CaSiN2 (Pbca); r2SCAN-L; formation energy -1.32 eV atom⁻¹
CaZnOS (calcium zinc oxysulfide) (P63mc, #186); DFT (r2SCAN); formation energy -2.10 eV atom⁻¹
CoPS3 (cobalt phosphorus trisulfide) (C2/m, #12); BLYP (remark: it relaxed far from the starting structure); formation energy -0.19 eV atom⁻¹
Zn3As2 (zinc arsenide) (P42/nmc, #137); DFT-LDA; formation energy -0.09 eV atom⁻¹ [lab value: formation enthalpy -136 kJ/mol]
gamma-copper(I) iodide; MACE-MPA-0 (a learned potential that was trained on PBE), at its own relaxed structure and not DFT's; formation energy -0.15 eV atom⁻¹ [lab value: formation enthalpy -67.78 kJ/mol (298 K)]
α-manganese molybdate; revPBE; formation energy -1.78 eV atom⁻¹ [lab value: formation enthalpy -290.7 kcal/mol (298 K)]
orthorhombic zinc silicon nitride (Pna21, #33); revPBE; formation energy -0.62 eV atom⁻¹
ZnBr2 (I41/acd); revPBE+D3; formation energy -0.82 eV atom⁻¹ [lab value: formation enthalpy -328 kJ/mol (298 K)]
Ag4V2O7 (silver pyrovanadate) (Pbca, #61); r2SCAN+D3; formation energy -1.46 eV atom⁻¹
millerite (nickel(II) sulfide); vdW-DF-cx; formation energy -0.46 eV atom⁻¹ [lab value: formation enthalpy -82 kJ/mol (millerite, 298.15 K)]
hexagonal cerium(III) oxide; SCAN; formation energy -3.63 eV atom⁻¹ [lab value: formation enthalpy -429.31 kcal/mol (hexagonal, 298.15 K, oxygen bomb calorimetry)]
ZrPd (Cmcm); hybrid DFT (HSE06); formation energy -0.76 eV atom⁻¹ [lab value: ZrPd (Cm): formation enthalpy -122.6 kJ/mol (high-temperature mixing calorimetry at 1400 K)]